Computed values

PBE gives Ta3NbRu4 (I4/mmm) ([001] axis strained uniaxially by +2.4%) a lattice constant a of 4.298 Å, a lattice constant c of 14.01 Å, a density of 13.35 g/cm³, a mean distance to the nearest neighbour of 2.736 Å, a shortest distance from Ru to its first shell of neighbours of 2.699 Å and a longest distance from Ru to its first shell of neighbours of 3.277 Å.
In the lab, unstrained ZrN (Fm-3m) shows a density of 7.32 g/cm³ (theoretical density). PBEsol gives ZrN (P63/mmc) (+0.5% uniaxial strain along [0001]) a lattice constant a of 3.166 Å, a lattice constant c of 5.677 Å, a density of 7.093 g/cm³, a mean distance to the nearest neighbour of 2.314 Å, a shortest distance from N to its first shell of neighbours of 2.314 Å and a longest distance from N to its first shell of neighbours of 2.314 Å.
PBE gives YScSi2O7 (C2) (+0.75% equibiaxial strain in (001)) a lattice constant a of 6.801 Å, a lattice constant b of 8.842 Å, a lattice constant c of 4.702 Å, a density of 3.628 g/cm³, a mean distance to the nearest neighbour of 1.743 Å and a shortest distance from Sc to its first shell of neighbours of 2.134 Å.
Experimentally, unstrained AlN (P63mc) has a density of 3.3 g/cm³ (ceramic, AlN > 97%). Experimentally, unstrained AlN (wurtzite, P63mc) has a = 3.111, c = 4.978 Å (298 K). PBEsol predicts that wurtzite AlN (P63mc) (+1% uniaxial strain along [0001]) has a lattice constant a of 3.107 Å, a lattice constant c of 5.033 Å, a density of 3.234 g/cm³, a mean distance to the nearest neighbour of 1.893 Å, a shortest distance from Al to its first shell of neighbours of 1.893 Å and a longest distance from Al to its first shell of neighbours of 1.911 Å.
r2SCAN gives HfTaCSi (R3m) a lattice constant a of 3.206 Å, a lattice constant c of 19.81 Å, a density of 11.29 g/cm³ and a mean distance to the nearest neighbour of 2.342 Å.
PBE predicts that HfNiGe2Si2 (F222) (under an applied pressure of 3 GPa) has a lattice constant a of 4.968 Å, a lattice constant b of 8.109 Å, a lattice constant c of 9.130 Å, a density of 7.921 g/cm³, a mean distance to the nearest neighbour of 2.669 Å and a shortest distance from Ge to its first shell of neighbours of 2.681 Å.
In the lab, In2O3 (R-3c) shows a = 5.483, c = 14.493 Å (powder XRD) and a density of 7.31 g/cm³ (rhombohedral, calculated from the unit cell). PBE predicts that corundum-type indium oxide (R-3c) has a lattice constant a of 5.565 Å, a lattice constant c of 14.72 Å, a density of 7.007 g/cm³ and a mean distance to the nearest neighbour of 2.151 Å.
PBEsol gives ScAl3N4 (Cm) a lattice constant a of 11.54 Å, a lattice constant b of 3.209 Å, a lattice constant c of 5.605 Å, a density of 3.329 g/cm³, a mean distance to the nearest neighbour of 1.912 Å and a β of the conventional cell of 119.0 °.
PBEsol predicts that InGa3P4 (R3m) (-3% equibiaxial strain in (0001)) has a lattice constant a of 3.801 Å, a lattice constant c of 39.15 Å, a density of 4.555 g/cm³, a mean distance to the nearest neighbour of 2.350 Å, a shortest distance from Ga to its first shell of neighbours of 2.332 Å and a longest distance from Ga to its first shell of neighbours of 2.349 Å.
PBEsol predicts that Y2GaVO7 (Cm) (-2.25% uniaxial strain along [010]) has a lattice constant a of 6.928 Å, a lattice constant b of 9.033 Å, a lattice constant c of 5.085 Å, a density of 4.372 g/cm³, a mean distance to the nearest neighbour of 1.842 Å and a shortest distance from V to its first shell of neighbours of 1.678 Å.
Experiment gives Ni2Si (orthorhombic, Pnma) a density of 7.4 g/cm³ (298 K). PBE predicts that dinickel silicide (Fm-3m) has a lattice constant a of 5.319 Å, a density of 6.421 g/cm³ and a mean distance to the nearest neighbour of 2.303 Å.
LDA gives PdNiGeSi (Pm) a lattice constant a of 5.417 Å, a lattice constant b of 3.401 Å, a lattice constant c of 5.880 Å, a density of 8.151 g/cm³, a mean distance to the nearest neighbour of 2.338 Å and a β of the conventional cell of 90.42 °.
PBE gives NbFe2As12 (C2/c) a lattice constant a of 17.78 Å, a lattice constant b of 6.126 Å, a lattice constant c of 11.46 Å and a β of the conventional cell of 117.1 °.
PBE predicts that CrMnB8 (C2/m) (-1.2% uniaxial strain along [100]) has a lattice constant a of 7.091 Å, a lattice constant b of 2.904 Å, a lattice constant c of 7.197 Å, a density of 4.382 g/cm³, a mean distance to the nearest neighbour of 1.784 Å and a shortest distance from B to its first shell of neighbours of 1.712 Å.
PBE gives SnGeSi4N8 (Pm) (+1.5% biaxial strain in the (001) plane) a lattice constant a of 8.065 Å, a lattice constant b of 3.085 Å, a lattice constant c of 7.909 Å, a density of 4.061 g/cm³, a mean distance to the nearest neighbour of 1.783 Å and a shortest distance from Si to its first shell of neighbours of 1.730 Å.
PBE gives Mg14HfSn (Amm2) a lattice constant a of 10.36 Å, a lattice constant b of 6.230 Å, a lattice constant c of 11.19 Å, a density of 2.932 g/cm³ and a mean distance to the nearest neighbour of 3.097 Å.